Calculated properties

[HSE] CsNaZn2Sb2 (P-3m1): theoretical minimum direct energy gap = 1.256 eV, hole effective mass (harmonic mean over directions) = 0.148 m0, polycrystalline shear modulus in the Voigt-Reuss-Hill approximation = 18.68 GPa, polycrystalline Young's modulus (Hill) = 45.33 GPa, C11 = 85.95 GPa, C12 = 24.29 GPa
[r2SCAN+SOC] Cs2K2Cd4AsP3 (Cm), at 1 GPa: theoretical minimum direct energy gap = 0.569 eV
[DFT-LDA] L12 ZrAl3 (Pm-3m), at 3 GPa: V/N = 16.1 Å³/atom [lab value: ZrAl3 (I4/mmm) at ambient pressure: volume 17.34 Å³/atom (diffraction)]
[GW (G0W0@PBEsol)] 4H-GaSe, uniaxial strain ε = -1% along [11-20]: theoretical band gap = 1.85 eV [lab value: GaSe (P63mc): band gap 2.3 eV (film, 3 layers, 77 K, scanning tunnelling spectroscopy)]